First-principles data

Ba₂ZrTiSe₆ (barium zirconium titanium selenide) (space group Fm3̄m); MACE-MPA-0 (machine-learned potential); Hill-averaged shear modulus GH 23.04 GPa; Hill Young's modulus EH 60.41 GPa; single-crystal elastic constant C11 88.15 GPa; single-crystal elastic constant C12 35.80 GPa; single-crystal elastic constant C44 21.16 GPa; Poisson's ratio (Hill) 0.311
InGa₃AsSb₃ (space group Pm); DFT-PBEsol; Hill-averaged shear modulus GH 26.93 GPa; Hill Young's modulus EH 68.77 GPa; frequency of the highest optical mode at Γ in the computed cell 220.9 1/cm; Poisson's ratio (Hill) 0.277; Vickers hardness (empirical model) 4.066 GPa; speed of sound (longitudinal, polycrystalline) 3.961 km/s
Rh2NiZn4 (space group I4/mmm); SevenNet-0 (machine-learned potential); Hill-averaged shear modulus GH 37.86 GPa; Hill Young's modulus EH 103.7 GPa; single-crystal elastic constant C11 145.3 GPa; single-crystal elastic constant C12 115.4 GPa; single-crystal elastic constant C13 125.7 GPa; single-crystal elastic constant C33 179.8 GPa
alpha-gallia (space group R3̄c); DFT-r2SCAN; Hill-averaged shear modulus GH 101.7 GPa; Hill Young's modulus EH 266.4 GPa; energy per atom referenced to the C2/m structure 11.48 meV/atom; Poisson's ratio (Hill) 0.309; speed of sound (longitudinal, polycrystalline) 7.586 km/s; vs observed: Ga2O3 (C2/m): Poisson's ratio 0.31 (single crystal, resonant ultrasound spectroscopy); Ga2O3 (R-3c): Young's modulus 283.4 GPa (film, (0001) face, nanoindentation); Ga2O3 (β, C2/m): shear modulus 88 GPa (single crystal)
CaAgBi intermetallic (space group F4̄3m); DFT-PBEsol; Hill-averaged shear modulus GH 25.19 GPa; Hill Young's modulus EH 64.88 GPa; single-crystal elastic constant C11 77.36 GPa; single-crystal elastic constant C12 37.82 GPa; single-crystal elastic constant C44 29.62 GPa; Poisson's ratio (Hill) 0.288
Ca2In2S5 (space group P-3m1); PET-MAD-S 1.6+D3(BJ) (machine-learned potential); Hill-averaged shear modulus GH 16.88 GPa; Hill Young's modulus EH 44.70 GPa; single-crystal elastic constant C11 82.91 GPa; single-crystal elastic constant C12 36.33 GPa; single-crystal elastic constant C13 23.45 GPa; single-crystal elastic constant C33 58.50 GPa
AlSc3O6 (space group R3); DFT-PBEsol; Hill-averaged shear modulus GH 92.22 GPa; Hill Young's modulus EH 238.7 GPa; single-crystal elastic constant C11 347.8 GPa; single-crystal elastic constant C12 166.0 GPa; single-crystal elastic constant C13 118.2 GPa
YRhPtZn (space group F-43m); SevenNet-0 (machine-learned potential) (remark: doubtful: the cell is unstable against strain in DFT); Hill-averaged shear modulus GH 1.88 GPa; Hill Young's modulus EH 5.61 GPa; single-crystal elastic constant C11 130.1 GPa; single-crystal elastic constant C12 126.6 GPa; single-crystal elastic constant C44 1.96 GPa; Poisson's ratio (Hill) 0.493
Hf₈Ga₂SiGe (space group P422); SevenNet-0 (machine-learned potential); Hill-averaged shear modulus GH 34.64 GPa; Hill Young's modulus EH 95.06 GPa; frequency of the highest optical mode at Γ in the computed cell 298.9 1/cm; excess enthalpy over a mechanical mixture of I422 Hf₄GaSi and I422 Hf₄GaGe -2.102 meV/atom; Poisson's ratio (Hill) 0.372; speed of sound (longitudinal, polycrystalline) 3.789 km/s
SrLuSb (space group I4/mmm); MACE-MPA-0 (machine-learned potential); Hill-averaged shear modulus GH 21.51 GPa; Hill Young's modulus EH 54.24 GPa; single-crystal elastic constant C11 52.31 GPa; single-crystal elastic constant C12 23.36 GPa; single-crystal elastic constant C13 27.80 GPa; single-crystal elastic constant C33 89.68 GPa
ordered AlP₀.₂As₀.₈ (space group I4̄m2); PET-OMAD-S (machine-learned potential); Hill-averaged shear modulus GH 37.06 GPa; Hill Young's modulus EH 94.55 GPa; single-crystal elastic constant C11 127.5 GPa; single-crystal elastic constant C12 29.48 GPa; single-crystal elastic constant C13 53.80 GPa; single-crystal elastic constant C33 103.0 GPa
HfTa₂V₃C₃ (hafnium tantalum vanadium carbide) (space group P3m1); PET-OMat-S (machine-learned potential); Hill-averaged shear modulus GH 83.98 GPa; Hill Young's modulus EH 221.2 GPa; single-crystal elastic constant C11 374.2 GPa; single-crystal elastic constant C12 111.5 GPa; single-crystal elastic constant C13 116.4 GPa; single-crystal elastic constant C33 373.4 GPa
Ge₅S₂Se₂Te (space group R3m); PET-MAD-S 1.6 (machine-learned potential); Hill-averaged shear modulus GH 21.94 GPa; Hill Young's modulus EH 53.45 GPa; single-crystal elastic constant C11 84.40 GPa; single-crystal elastic constant C12 24.89 GPa; single-crystal elastic constant C13 23.62 GPa; single-crystal elastic constant C33 25.67 GPa
In₂Ga₂NAs₃ (space group Cm); PET-OMAD-S (machine-learned potential); Hill-averaged shear modulus GH 35.05 GPa; Hill Young's modulus EH 90.23 GPa; frequency of the highest optical mode at Γ in the computed cell 543.2 1/cm; excess enthalpy over a mechanical mixture of Cm Ga₄NAs₃ and Cm In₄NAs₃ -18.22 meV/atom; Poisson's ratio (Hill) 0.287; Vickers hardness (empirical model) 5.293 GPa
Ga₃BP₄ (space group Pmm2); PET-MAD-S 1.6 (machine-learned potential); Hill-averaged shear modulus GH 65.79 GPa; Hill Young's modulus EH 159.9 GPa; Poisson's ratio (Hill) 0.215; Vickers hardness (empirical model) 9.934 GPa; speed of sound (longitudinal, polycrystalline) 6.720 km/s; transverse elastic wave velocity in the polycrystal 4.049 km/s
NbWMo₄ intermetallic (space group Cmmm); SevenNet-l3i5 (machine-learned potential); Hill-averaged shear modulus GH 50.90 GPa; Hill Young's modulus EH 143.2 GPa; Poisson's ratio (Hill) 0.407; speed of sound (longitudinal, polycrystalline) 5.379 km/s; transverse elastic wave velocity in the polycrystal 2.130 km/s; Debye temperature ΘD from the average sound velocity 283.4 K